1. tetragonal CaCo2Ge2 (I4/mmm): SCAN density of states within about 0.2 eV of the Fermi level 0.355 states/eV per atom
2. IrRhAl2 (P4/mmm), +2% biaxial strain in the (001) plane, other dimensions held: revTPSS density of states within about 0.2 eV of the Fermi level 0.295 states/eV per atom, mean Fermi velocity 4.274 10⁵ m/s, energy relative to the unstrained cell 16.55 meV/atom, mean in-plane stress, positive in tension 9.574 GPa
3. D0a NbNi3: r²SCAN lattice constant a 4.217 Å, lattice constant b 5.063 Å, lattice constant c 4.511 Å, density 9.277 g/cm³, mean distance to the nearest neighbour 2.503 Å; vs measured: a = 4.25, b = 5.11, c = 4.54 Å (diffraction, on the paper's own axes)
4. orthorhombic ordered In0.5Ga0.5Se (I222), (001) in-plane biaxial strain of +0.75%: r²SCAN volume 26 Å³ per atom
5. Mn3TeO6 (R3): MACE-MPA-0 (machine-learned potential) volume 12 Å³ per atom; vs measured: Mn3TeO6 (R-3): volume = 12.11 Å³/atom (293 K, diffraction)
6. orthorhombic W3SnS8 (Imm2): GFN1-xTB (tight binding) density of states within about 0.4 eV of the Fermi level 0.133 states/eV per atom
7. vacancy-ordered double perovskite Rb2SnCl6 (Fm-3m): PBE+D3 volume 31 Å³ per atom; vs measured: volume = 28.94 Å³/atom (diffraction)
8. hexagonal Mn3HgOF6 (P63mc): PBE+U magnetic moment 0.0 μB per atom
9. monoclinic ordered Ga0.5Al0.5Sb (Cm), (001) in-plane biaxial strain of +0.8%: DFT-LDA longest distance from Sb to its first shell of neighbours 2.672 Å, strain normal to the (001) plane -0.645 %
10. tetragonal CoNi2Sn6 (I4/mmm), (001) in-plane biaxial strain of -2.4%: TPSS calculated band gap 0.0 eV
11. monoclinic Li4InVO6 (Cm), (001) in-plane biaxial strain of +1%: DFT-LDA calculated smallest direct gap 2.606 eV
12. cubic Ba2ZrSnO6 (Fm-3m), uniaxially strained by +1.5% along [111]: PET-OMAD-S (machine-learned potential) energy relative to the unstrained cell 2.105 meV/atom, uniaxial stress, positive in tension 3.132 GPa
13. trigonal CdHgBe2S4 (P3m1): r²SCAN volume 20 Å³ per atom
14. trigonal ordered NbS1.5Se0.5 (P3m1): GGA-PBE (remark: doubtful: it includes the strain energy of another functional's geometry) formation energy -1.0 eV per atom
15. tetragonal BaNi2AsSb (I4mm), uniaxially strained by +3% along [001]: GGA-PBEsol lattice constant a 4.229 Å, lattice constant c 11.84 Å, density 7.081 g/cm³, mean distance to the nearest neighbour 2.595 Å, shortest distance from Ni to its first shell of neighbours 2.338 Å, longest distance from Ni to its first shell of neighbours 2.498 Å
16. ScAlN2 (P3m1), -3.6% uniaxial strain along [11-20]: PET-OMAD-S (machine-learned potential) energy relative to the unstrained cell 9.446 meV/atom, uniaxial stress, positive in tension -6.908 GPa
17. tetragonal ordered Zr0.75Hf0.25O2 (P-4m2), under biaxial strain of +2.25% in the (001) plane, other dimensions fixed: MACE-MPA-0 (machine-learned potential) (remark: without LO-TO splitting) highest zone-center phonon 631 cm⁻¹
18. orthorhombic perovskite KNbO3, starting from the Pm structure: MACE-MPA-0+D3(BJ) (machine-learned potential) volume 13 Å³ per atom; vs measured: volume = 12.94 Å³/atom (diffraction)
19. orthorhombic Ru5Pt3 (Pmm2): GGA-PBE (remark: without LO-TO splitting) highest zone-center phonon 216 cm⁻¹
20. 3R-MoS2, under uniaxial strain of +2% in the [0001] direction, other dimensions fixed: DFT-LDA energy relative to the unstrained cell 1.182 meV/atom, uniaxial stress, positive in tension 1.056 GPa
21. tetragonal NbOCl3 (P-421m), uniaxially strained by +1.2% along [100]: r2SCAN+D3(BJ) calculated smallest direct gap 3.246 eV
22. cubic LiPtCd2 (Fm-3m), lattice fixed to that of LiPtGa2: WC density of states within about 0.2 eV of the Fermi level 0.275 states/eV per atom, mean Fermi velocity 11.75 10⁵ m/s
23. tetragonal Na2MnZnSb2 (P-4m2), (001) in-plane biaxial strain of +2%: SevenNet-0 (machine-learned potential) volume 25 Å³ per atom
24. CrFe2Ni (P4mm): PET-OMat-S (machine-learned potential) volume 11 Å³ per atom